C6H4CaN2O5 (P21/c): calculated and measured properties

Volume: calculated: r2SCAN+rVV10 10.62 Å³/atom | measured: 11.04 Å³/atom (298 K, diffraction)